Simulation summary

Formula & Symmetry & observed & Method & Cell volume per atom [A^3/atom] \\
\hline
LiNbO2 & R3m & LiNbO2 (P63/mmc): volume = 9.66 Å³/atom (diffraction) & r²SCAN+D3(BJ) & 9.5 \\
NbSiSb & P4/nmm & - & r²SCAN+SOC & 18.3 \\
SrNi2Sb2 & P4/nmm & - & GGA-PBEsol & 20.1 \\
Sr2SnS3 & C2/c & - & PET-MAD-S 1.6 (machine-learned potential) & 27.1 \\
In2Ga2AlSb5 & I-4m2 & - & r²SCAN & 31.4 \\
Ca3Ir2Zn3 & Cmcm & - & r²SCAN & 21.3 \\
SbH4Br & P4/nmm & - & vdW-DF-C09 & 14.3 \\
Sr2ZnGa2 & C2/m & - & r²SCAN & 26.3 \\
rhombohedral perovskite LaCuO3 & - & volume = 11.54 Å³/atom (diffraction) & SevenNet-0 (machine-learned potential) & 11.8 \\
InNiSb & F-43m & - & SevenNet-l3i5 (machine-learned potential) & 20.7 \\
GaIn3SbP2As & Cm & - & MACE-MPA-0+D3(BJ) (machine-learned potential) & 27.2 \\
Ru5CoAl6 & Cmmm & - & GGA-PBEsol & 12.9 \\